Computed values

Q: What does r2SCAN give for orthorhombic La-Hf-Sc-Ga compound La3HfSc2Ga6 [Cmmm]?
A: The volume per atom is 22.3 Å³/atom.

Q: What does r2SCAN give for tetragonal zinc aluminum selenide ZnAl2Se4 [I-42m] (+2% biaxial strain in the (110) plane, other dimensions held)?
A: The lowest ω_opt(Γ) (< 0 if imaginary) is 92.00 1/cm.

Task: estimate the PET-OMAD-S (machine-learned potential) result for Pt2InSn [P4/mmm].
Answer: volume per atom 17.9 Å³/atom

Q: What does r2SCAN give for TaRhNiMn [I-4m2] (remark: not the ground state)?
A: The density is 11.88 g/cm³, the average nearest-neighbour interatomic distance is 2.672 angstrom, the cell parameter a is 3.902 angstrom, the lattice parameter c is 7.300 angstrom and the mean distance between the manganese site and the 12 closest atoms is 2.701 angstrom.

Task: estimate the SG4 result for tetragonal Ti-Pt-Ag compound TiPtAg [P4/nmm].
Answer: volume per atom 15.9 Å³/atom

Task: estimate the HSE06+D3 result for monoclinic BiSeBr [P21/m].
Answer: lowest ω_opt(Γ) (< 0 if imaginary) 31.13 1/cm

Q: What does HISS give for CaLa2Pt3 [P4/mmm]?
A: The calculated VBM–CBM gap is 0.00 eV.

Q: What does HSE06 give for orthorhombic Ba2SiS4 [Ama2]?
A: The lowest ω_opt(Γ) (< 0 if imaginary) is 31.00 1/cm.

Task: estimate the PBEsol result for Y5C [C2/m].
Answer: DOS near EF (about ±0.4 eV) 1.168 states/eV per atom

Q: What does PBEsol give for D022 Al3Nb?
A: The DOS near EF (about ±0.2 eV) is 0.157 states/eV per atom, the average electron speed at the Fermi level is 2.986 10⁵ m/s, the Hill shear modulus is 111.1 GPa, the E_VRH is 261.1 GPa, the C11 is 259.1 GPa and the C12 is 101.1 GPa.

Q: What does PET-MAD-S 1.6 (machine-learned potential) give for monoclinic TiTeH2 [Cm]?
A: The volume per atom is 12.3 Å³/atom.

Q: What does PBEsol give for NiAs-type SnIr (+1.5% biaxial strain in the (11-20) plane)?
A: The volume per atom is 19.4 Å³/atom.
In experiments on unstrained SnIr (P63/mmc), the volume is 19.05 Å³/atom (diffraction).